{"formula": "SiO2", "sg": "P6322", "expt.": "SiO2 (P3221): volume 12.58 Å³/atom (298 K, diffraction)", "xc": "LAK", "mean atomic volume [Å^3/atom]": 15.5}
{"formula": "MgLiBi", "sg": "P4/nmm", "xc": "rev-vdW-DF2", "remark": "doubtful; without LO-TO splitting", "highest phonon wavenumber at q = 0 (without LO–TO splitting) [cm⁻¹]": 317}
{"formula": "Fe6Co6PtNi", "sg": "P4mm", "case": "+1% biaxial strain in the (100) plane", "xc": "EAM (force field)", "strain energy [meV per atom]": 0.961, "average of the two in-plane principal stresses (tension taken as positive) [GPa]": 1.352}
{"formula": "Zn5HgS3Te3", "sg": "P3m1", "case": "on the lattice of Cd5HgS3Te3", "xc": "r2SCAN", "average nearest-neighbor distance ⟨dNN⟩ [Å]": 2.618, "average Zn-site bond length (4 nearest neighbors) [Å]": 2.697}